With DFT-LDA, we obtain for tetragonal V₃CrC₄ (space group P4/mmm) a density of states within about 0.2 eV of the Fermi energy of 0.643 states/eV per atom. With optB86b-vdW, we obtain for TiNiCu4Al2 (space group Pmmm) a density of states within about 0.2 eV of the Fermi energy of 0.620 states/eV per atom. With AM05, we obtain for tetragonal Mg₃Sc₄Al (space group P4/mmm) a density of states within about 0.2 eV of the Fermi energy of 0.961 states/eV per atom. With r2SCAN meta-GGA, we obtain for Zr5TaSi4 (space group P4/m) (-1.2% biaxial strain in the (001) plane) a density of states within about 0.2 eV of the Fermi energy of 0.583 states/eV per atom, an elastic strain energy of 5.057 meV atom⁻¹ and a direction-averaged in-plane stress σip (positive for tension) of -3.834 GPa. With DFT-LDA, we obtain for hexagonal Ni₅Si (space group P6̄2m) (on the lattice of Cu5Si) a density of states within about 0.2 eV of the Fermi energy of 1.478 states/eV per atom. Calculations on tetragonal TaZnAl₂ (space group I4̄m2) with DFT (PBEsol) yield a density of states within about 0.2 eV of the Fermi energy of 0.348 states/eV per atom, a mean Fermi velocity ⟨vF⟩ of 5.333 10⁵ m/s, a Voigt–Reuss–Hill shear modulus of 88.74 GPa, a modulus of elasticity (Hill average) of 218.7 GPa, a total-energy difference E − E_I4/mmm of 4.55 meV atom⁻¹ and an isotropic Poisson ratio (VRH) of 0.232. Calculations on orthorhombic Cu₆In₂SnSb (space group Pmm2) with DFT (PBEsol) yield a density of states within about 0.2 eV of the Fermi energy of 0.307 states/eV per atom. With AM05, we obtain for orthorhombic V₆WFe (space group Amm2) a density of states within about 0.2 eV of the Fermi energy of 1.095 states/eV per atom. With DFT-LDA, we obtain for tetragonal Sr₃Zn (space group P4/mmm) (+3% biaxial strain in the (001) plane, other dimensions held) a density of states within about 0.2 eV of the Fermi energy of 0.731 states/eV per atom, a mean Fermi velocity ⟨vF⟩ of 4.126 10⁵ m/s, an elastic strain energy of 12.29 meV atom⁻¹ and a direction-averaged in-plane stress σip (positive for tension) of 1.822 GPa. With PBEsol+SOC, we obtain for tetragonal Mn₄CuAl₅ (space group P4/mmm) a density of states within about 0.2 eV of the Fermi energy of 0.495 states/eV per atom, a largest local spin magnetic moment μ_spin of 2.236 μB and a max. abs. orbital moment on a single atom of 0.033 μB. With HSE06 hybrid DFT, we obtain for orthorhombic NbCu₃Al (space group Cmcm) (-0.75% uniaxial strain along [001]) a density of states within about 0.2 eV of the Fermi energy of 0.362 states/eV per atom. With HSE06 hybrid DFT, we obtain for trigonal MgIn₂S₃ (space group P3̄m1) (on the lattice of MgY2S3) a density of states within about 0.2 eV of the Fermi energy of 0.297 states/eV per atom. Calculations on Hf6IrCo (space group I4/mmm) with BEEF-vdW yield a density of states within about 0.2 eV of the Fermi energy of 0.956 states/eV per atom, a spin polarisation in the vicinity of the Fermi level of -8.90 % and a largest local spin magnetic moment μ_spin of 1.063 μB. With HSE06 hybrid DFT, we obtain for Hf3NiO (space group Cmcm) (on the lattice of Hf3NiN) a density of states within about 0.2 eV of the Fermi energy of 0.452 states/eV per atom. Calculations on hexagonal vanadium disilicide with DFT (PBEsol) yield a density of states within about 0.2 eV of the Fermi energy of 0.589 states/eV per atom, a Voigt–Reuss–Hill shear modulus of 157.6 GPa, a modulus of elasticity (Hill average) of 369.5 GPa, a single-crystal elastic constant C11 of 395.3 GPa, a single-crystal elastic constant C12 of 62.19 GPa and a single-crystal elastic constant C13 of 79.23 GPa. Experiment gives VSi2 (P6422) a shear modulus of 147.9 GPa (single crystal, Hill average of measured single-crystal elastic constants), a Young's modulus of 342.6 GPa (single crystal, Hill average of measured single-crystal elastic constants), a C11 of 357.8 GPa (experimental value quoted from Chu et al. 1996), a C12 of 50.6 GPa (experimental value quoted from Chu et al. 1996) and a C13 of 68.1 GPa (experimental value quoted from Chu et al. 1996). With MVS, we obtain for RuPt2Ni2Ga5 (space group P4mm) (at 2 GPa) a density of states within about 0.2 eV of the Fermi energy of 0.363 states/eV per atom. Calculations on orthorhombic Sc₄SnSe₃ (space group Cmmm) with HSE06 hybrid DFT yield a density of states within about 0.2 eV of the Fermi energy of 0.307 states/eV per atom, a Voigt–Reuss–Hill shear modulus of 49.12 GPa, a modulus of elasticity (Hill average) of 122.4 GPa, an isotropic Poisson ratio (VRH) of 0.246, a polycrystalline longitudinal sound velocity of 5.309 km/s and a speed of sound (shear waves, polycrystal) of 3.082 km/s. With HSE06 hybrid DFT, we obtain for cubic NbV₄Ir (space group F4̄3m) (on the lattice of NbV4Co) a density of states within about 0.2 eV of the Fermi energy of 0.839 states/eV per atom. With v2-sregTM, we obtain for monoclinic Ti₂W₃Ni (space group C2) (at 4 GPa) a density of states within about 0.2 eV of the Fermi energy of 0.897 states/eV per atom. With TPSS, we obtain for hexagonal scandium phosphide (ScP) (space group P6₃/mmc) (started as NiAs type) a density of states within about 0.2 eV of the Fermi energy of 0.148 states/eV per atom. Calculations on orthorhombic TaPd₃Si₅ (space group Imm2) with r2SCAN meta-GGA yield a density of states within about 0.2 eV of the Fermi energy of 0.413 states/eV per atom. Calculations on hcp cobalt with DFT (PBEsol) yield a density of states within about 0.2 eV of the Fermi energy of 0.847 states/eV per atom, a mean Fermi velocity ⟨vF⟩ of 3.709 10⁵ m/s, a spin polarisation in the vicinity of the Fermi level of -61.71 % and a largest local spin magnetic moment μ_spin of 1.587 μB. Experimentally, Co (P63/mmc) has an ordered moment of 1.71 μB (powder, for Co). With r2SCAN meta-GGA, we obtain for Os4Pt5 (space group I4/mmm) a density of states within about 0.2 eV of the Fermi energy of 0.917 states/eV per atom, a Voigt–Reuss–Hill shear modulus of 153.7 GPa, a modulus of elasticity (Hill average) of 397.7 GPa, a single-crystal elastic constant C11 of 506.1 GPa, a single-crystal elastic constant C12 of 211.5 GPa and a single-crystal elastic constant C13 of 235.2 GPa. With r2SCAN meta-GGA, we obtain for orthorhombic CrCo₂Zn₃ (space group Cmmm) a density of states within about 0.2 eV of the Fermi energy of 0.491 states/eV per atom, a spin polarisation in the vicinity of the Fermi level of -18.11 % and a largest local spin magnetic moment μ_spin of 3.112 μB.